DFT results

Formula; Space group; Case; measured; Functional; Remark; Ionization potential (IP) [eV]
dibarium silicide; Pnma, no. 62; (001) slab, film thickness 19.9 Å; -; DFT-HSE06; -; 2.0
CdHg2STe2; Cmc21; (100) surface, 13.3 Å film; -; DFT-r2SCAN; -; 5.5
In3Ga2As3Sb2; Imm2; (010) surface, 8.7 Å film; -; DFT-r2SCAN; -; 4.7
CsAuTe2Se; C2/c, no. 15; (010) slab, film thickness 13.2 Å; -; DFT-r2SCAN; -; 4.1
NaHF2; Pnnm; (001) surface, 10.3 Å film; -; DFT (LDA); -; 8.3
Mg2ZnO3 (magnesium zinc oxide); Cmc2_1, no. 36; (100) slab, film thickness 9.8 Å; -; DFT-HSE06; -; 6.5
Zn2STe; R3m, no. 160; (11-20) slab, film thickness 6.1 Å; -; WC; -; 5.5
cesium selenide; Fdd2, no. 43; (010) slab, film thickness 4.8 Å; -; DFT-HSE06; -; 3.1
NaLiO2 (sodium lithium oxide); P6_3/mmc, no. 194; (11-20) slab, film thickness 6.6 Å; -; DFT-HSE06; -; 4.6
HgMgTe2; R3m; (11-20) surface, 6.9 Å film; -; DFT-PBEsol; -; 5.3
RbLi2F3; I4/mmm; (100) surface, 9.6 Å film; -; DFT-r2SCAN; -; 7.2
CsSnS3 (cesium tin sulfide); P-1, no. 2; (110) slab, film thickness 14.4 Å; -; DFT-HSE06; -; 5.9
KSmS2 (potassium samarium sulfide); R-3m, no. 166; (11-20) slab, film thickness 4.1 Å; -; DFT-r2SCAN; -; 5.2
SiAsS; P-1, no. 2; 2D form, 1L nanosheet; -; revTPSS; -; 5.6
Tl2Cu2SnSe4 (thallium copper tin selenide); Fmm2, no. 42; (110) slab, film thickness 12.0 Å; -; DFT-HSE06; -; 5.8
strontium peroxide; Immm, no. 71; (100) slab, film thickness 10.5 Å; -; DFT-r2SCAN; -; 3.4
Cu3O2F2; P21/c; (010) surface, 6.0 Å film; -; DFT-r2SCAN; -; 5.9
BaCdBiF; P4/nmm; (100) surface, 9.3 Å film; -; rev-vdW-DF2; -; 2.9
KTlCl2 (potassium thallium chloride); R3m, no. 160; (11-20) slab, film thickness 10.8 Å; -; DFT-PBEsol; -; 5.5
BaSr2Fe2O6 (barium strontium iron oxide); I4/mmm, no. 139; (101) slab, film thickness 3.8 Å; -; HISS; "not the ground state; doubtful: this k-mesh is coarse for a metal"; 6.0
CdZn3S3Te; Cm, no. 8; (010) slab, film thickness 5.9 Å; -; DFT-r2SCAN; -; 5.9
Ag2SeO4; Fddd; (001) surface, 15.7 Å film; -; DFT-PBEsol; -; 6.2
MgCdHgS3; -; (010) film, about 8 Å thick ({100} on the underlying tetragonal axes), with Se for the outermost S; -; DFT-PBEsol; -; 5.6
MnPtSe4; C2/m; sheet, 1 layer; -; DFT-r2SCAN; not the ground state; 5.5
HgSnS (mercury tin sulfide); P2_1/m, no. 11; (010) slab, film thickness 11.9 Å; -; HSEsol; -; 4.3
lithium zirconate; Cmmm, no. 65; (010) slab, film thickness 4.7 Å; -; DFT-PBEsol; -; 5.8
orthorhombic SrSnO3; Pnma; (001) surface, 11.4 Å film; SrSnO3 (Pnma): ionisation energy = 8.024 eV (film, 11 nm, in situ UPS); DFT-HSE06; -; 7.0
InGa3AlSb5; Cm; (010) surface, 8.8 Å film; -; HISS+SOC; -; 5.1
titanium dichloride; Fmm2, no. 42; 2D form, layer count 4; -; DFT (LDA); -; 4.4
CsYMnBr6 (cesium yttrium manganese bromide); P312, no. 149; (11-20) slab, film thickness 7.0 Å; -; r²SCAN+rVV10; -; 7.0
LiZnCl3; C2/m; sheet, 2 layers; -; r²SCAN+D3(BJ); -; 8.2
vanadium diselenide; -; I-for-Se substitution (I_Se) in a sheet, 12.5% I-doped; -; HISS; doubtful; 6.2